Simulation summary

With GGA-PBE, we obtain for cubic SrBr2 (strontium bromide) (Fm-3m, #225) (at the lattice parameters of SrCl2) a ν (Hill average) of 0.384, a longitudinal wave velocity of the polycrystalline aggregate of 3.996 km/s, an aggregate shear-wave velocity V_S of 1.737 km/s and a Debye temperature from elastic wave velocities of 189.9 K.

With GGA-PBEsol, we obtain for tetragonal FePd3Cu3Al (P-4m2, #115) (+1.6% biaxial strain parallel to (001)) a mean atomic volume of 13.1 A^3/atom.

Calculations on rhombohedral LiZrS2 (R3m, #160) with r²SCAN (remark: doubtful: it includes the strain energy of another functional's geometry) yield a heat of formation of -1.72 eV per atom.

With SevenNet-0 (machine-learned potential), we obtain for Mg6Zn2Te7Se (Imm2) a mean atomic volume of 26.2 A^3/atom.

With r²SCAN, we obtain for Ag3Sb (P63/mmc) a calculated density of 8.784 g/cm^3, a mean NN distance of 2.784 Å, an a-axis length of 4.803 Å, a lattice constant c of 8.428 Å and a mean first-shell distance at the Ag site of 3.040 Å. As measured, Ag3Sb (dyscrasite, Pmm2) has a density of 9.71 g/cm³ (measured specific gravity).

Calculations on orthorhombic Na2NiO2 (Immm, #71) (uniaxial [100] strain of +3%, laterally clamped) with GGA-PBEsol (remark: without LO-TO splitting) yield a highest Γ-point phonon frequency of 580 cm^-1.

With revPBE+D3(BJ), we obtain for rhombohedral InAlO3 (R32, #155) (+1% biaxial strain parallel to (0001)) a m_e* of 0.25 m_e.

With HSE, we obtain for orthorhombic ScAlTa2O8 (Imm2, #44) a computed smallest direct gap of 4.282 eV.

With GGA-PBE, we obtain for Sr2MnO4 (I4/mmm) (+0.8% biaxial strain in the (001) plane) a m_h* (harmonic average over directions) of 2.124 m_e, a maximum atom-resolved spin moment of 2.606 μB, an elastic strain energy of 1.134 meV per atom and a ⟨σ_∥⟩ (tension positive) of 1.920 GPa. When unstrained Sr2MnO4 (K2NiF4 type, I4/mmm) is measured, the ordered moment is 2.42 μB (for Mn, along c, neutron diffraction).

With GGA-PBEsol, we obtain for hexagonal Cu3Sn (P63/mmc, #194) (+3% [1-100] uniaxial strain) a wavenumber of the lowest-lying optical phonon at the Brillouin zone centre (negative if imaginary) of 81.86 cm^-1.

With PET-MAD-S 1.6 (machine-learned potential), we obtain for tetragonal ordered HgS0.8Te0.2 (I-4m2, #119) a mean atomic volume of 27.8 A^3/atom.

Calculations on orthorhombic PbRuO3S (Amm2, #38) with GGA-PBEsol yield an a-axis length of 3.428 Å, a cell length b of 6.553 Å, a lattice constant c of 7.759 Å, a calculated density of 7.399 g/cm^3 and a mean NN distance of 2.047 Å.

Calculations on orthorhombic PtRuGeSi (Pmc21, #26) with LAK (remark: doubtful: the gap is so narrow that the bands may be crossed or inverted) yield a computed smallest direct gap of 0.222 eV.

Calculations on tetragonal PtNi2CuAl2 (P4mm, #99) with PET-OMat-S (machine-learned potential) yield a heat of formation of -0.44 eV per atom.

Calculations on hexagonal YFe3GaBi (P-6m2, #187) (+1.5% [1-100] uniaxial strain) with GGA-PBEsol yield a mean strain normal to the load axis of -0.348 %.

Calculations on trigonal Cd4Zn2S5Te (P3m1, #156) with GGA-PBE (remark: doubtful: the gap is so narrow that the bands may be inverted) yield a m_h* (harmonic average over directions) of 0.245 m_e.

Calculations on tetragonal MnNi6Al (P4/mmm, #123) with MACE-MPA-0 (machine-learned potential) yield a heat of formation of -0.28 eV per atom.

With r²SCAN+rVV10, we obtain for NbSnS4 (P-3m1) a C33 of 36.44 GPa, a C44 of 11.94 GPa and a ν (Hill average) of 0.231.

With PET-MAD-S 1.6 (machine-learned potential), we obtain for trigonal TiTaNb2N4 (P3m1, #156) a Hill-averaged shear modulus G_H of 190.8 GPa, a Young's modulus (Voigt–Reuss–Hill average) of 455.7 GPa, a C11 of 513.8 GPa, a C12 of 159.0 GPa, a C13 of 75.59 GPa and a C33 of 589.7 GPa.

Calculations on tetragonal Fe2Co3Pt3 (P4mm, #99) (+1% [100] uniaxial strain) with r²SCAN yield a magnetic moment per atom of 1.57 μB/atom.

Calculations on tetragonal ordered Sc0.25In0.25Al0.5N (I-4, #82) with optB88-vdW yield a computed electronic band gap of 2.49 eV.

Calculations on monoclinic ordered MoS1.75Se0.25 (Pm, #6) (-1.5% biaxial strain parallel to (001)) with HSE06@PBE yield a computed smallest direct gap of 1.691 eV.

Calculations on rhombohedral NiAgCu2 (R3m, #160) with GGA-PBEsol yield a density of states within about 0.2 eV of the Fermi energy of 0.542 states/eV per atom, a mean carrier speed at the Fermi energy of 5.357 10⁵ m/s, a ħω_p (directional average) of 6.067 eV, an intraband plasma energy for polarisation parallel to the basal plane of 6.198 eV, an unscreened plasma frequency along c of 5.797 eV and a directionally averaged resistivity–mean free path product of 8.039 10⁻¹⁶ Ω m².

Calculations on orthorhombic MnFe3Co2Ni2 (Fmmm, #69) (+2% biaxial strain parallel to (001)) with LDA yield a density of states within about 0.2 eV of the Fermi energy of 1.157 states/eV per atom, a spin polarisation near the Fermi level of -61.71 % and a maximum atom-resolved spin moment of 3.066 μB.

Calculations on tetragonal InNi3 (I4/mmm, #139) (at the lattice parameters of TaNi3) with GGA-PBEsol yield a magnetic moment per atom of 0.00 μB/atom.

Calculations on orthorhombic SbB3P4 (Amm2, #38) with rVV10 yield a computed electronic band gap of 0.00 eV.

With GGA-PBEsol, we obtain for monoclinic ordered In0.4Al0.6As (C2, #5) (-1.5% biaxial strain parallel to (001)) a m_h* (harmonic average over directions) of 0.187 m_e, an elastic strain energy of 4.045 meV per atom and a ⟨σ_∥⟩ (tension positive) of -1.746 GPa.

Calculations on monoclinic Tl2ZnTiS4 (C2/m, #12) ([100], [010] shear strain component = +3%) with PET-MAD-S 1.6 (machine-learned potential) yield an elastic strain energy of 1.280 meV per atom and a τ of 0.617 GPa.

With GGA-PBE, we obtain for trigonal Al6P5As (P3m1, #156) a m_e* of 0.35 m_e.

With GGA-PBEsol, we obtain for orthorhombic WMo2Si6 (C222, #21) (-2% [100] uniaxial strain) an a-axis length of 4.486 Å, a cell length b of 7.941 Å, a lattice constant c of 6.614 Å, a calculated density of 7.671 g/cm^3, a mean NN distance of 2.559 Å and a shortest Si–neighbor distance in the first coordination shell of 2.554 Å.

With HSE, we obtain for tetragonal CaF2 (calcium fluoride) (P42/mnm, #136) a computed smallest direct gap of 8.837 eV. Experiment gives CaF2 (Fm-3m) a smallest direct gap of 12.1 eV (far-UV reflectance).

Calculations on rhombohedral In3B2N5 (R3m, #160) with r²SCAN+SOC yield a m_e* of 0.11 m_e.